First-principles data

formula & symmetry & case & method & result & measured \\
\hline
LiPt6Cd & P4/mmm, no. 123 & nickel-on-cadmium substitution (Ni_Cd), 1 of 4 replaced & DFT-PBEsol & electronic DOS in a window of about ±0.4 eV centered on the Fermi energy 0.800 states/eV per atom; DOS spin polarization near E_F -1.64 % & - \\
(100) MgFeF4 surface & Cmmm, no. 65 & 13.3-Å-thick slab & DFT-r2SCAN & electron affinity χ 4.47 eV & - \\
bromellite (BeO) & - & (10-10) facet, 9.3-Å-thick slab & DFT-PBEsol & nearest-neighbor distance averaged over all atoms 1.586 Å; film thickness measured between the outermost atomic centers 7.711 Å; shortest nearest-neighbor distance 1.503 Å & - \\
(110) rutile RhO2 surface & - & 6.3-Å-thick slab & DFT-PBEsol & calculated E_g 0.00 eV & - \\
normal spinel Zn2SnO4 & - & nitrogen-on-oxygen substitution (N_O), 12.5% N doping & BLYP+D3 & cell spin magnetic moment 1 μ_B; maximum local spin moment 0.582 μ_B & - \\
(110) gamma-TiCu surface & P4/nmm, no. 129 & 8.8-Å-thick slab & DFT-PBE & workfunction 4.32 eV & - \\
Si5C3Ge2 & Cm, no. 8 & - & DFT-PBE & unit cell dimension a 11.16 Å; b 3.333 Å; lattice constant c 8.569 Å; crystal density 3.804 g/cc; nearest-neighbor distance averaged over all atoms 2.004 Å; conventional unit cell angle β 118.2 ° & - \\
CoNi3 & P63/mmc, no. 194 & - & DFT-PBEsol & unit cell dimension a 4.902 Å; lattice constant c 4.000 Å; crystal density 9.378 g/cc; nearest-neighbor distance averaged over all atoms 2.443 Å; shortest nearest-neighbor distance 2.442 Å & - \\
Sn3SSe5 & P31m & - & r²SCAN+D3(BJ) & unit cell dimension a 6.577 Å; lattice constant c 6.187 Å & - \\
ordered PbS0.5Se0.5 & P3m1, no. 156 & - & DFT-HSE06 & calculated minimum vertical band gap 1.649 eV & PbS0.5Se0.5 (alloy, Fm-3m): band gap = 0.33 eV (300 K) \\
thortveitite-type In2Si2O7 & - & neutral oxygen vacancy (V_O) (site 2 of 3), cell size N_atoms = 33 & HSE06@PBE & calculated widest gap in the density of states around E_F 3.468 eV; calculated HOMO-LUMO gap 3.468 eV & - \\
(100) BaZnAsF surface & P4/nmm, no. 129 & 8.4-Å-thick slab & DFT-PBEsol & nearest-neighbor distance averaged over all atoms 2.503 Å; film thickness measured between the outermost atomic centers 6.577 Å; shortest nearest-neighbor distance 2.410 Å & - \\